First-principles data

At the HISS level, Ni5Ta (Cmmm, no. 65) (-1.5% biaxial strain in the (001) plane) shows a volume of 11.2 Å³/atom. According to DFT-PBEsol, Ta3Nb3Mo2WMn3 (Imm2) has a volume of 15.2 Å³/atom. When unstrained MoCaO4 (I41/a) is measured, the volume is 12.98 Å³/atom (diffraction). According to DFT-PBEsol, scheelite-type MoCaO4 (-1% biaxial strain in the (001) plane) has a volume of 12.6 Å³/atom. As measured, PdGe (Pnma) has a volume of 15.75 Å³/atom (diffraction). According to AM05, PdGe (R-3m) has a volume of 17.1 Å³/atom. According to DFT-r2SCAN, Nb2TaV3 (R-3m) has a volume of 16.0 Å³/atom. At the DFT-r2SCAN level, TiNi2 (Cmcm) (-1% uniaxial strain along [010]) shows a volume of 12.1 Å³/atom. Experiment gives IrV (P4/mmm) a volume of 13.79 Å³/atom (diffraction). At the DFT-HSE06 level, IrV (C2/m, no. 12) shows a volume of 13.4 Å³/atom. At the WC level, half-Heusler PtTiGe (F-43m, no. 216) (+0.75% uniaxial strain along [110]) shows a volume of 17.4 Å³/atom.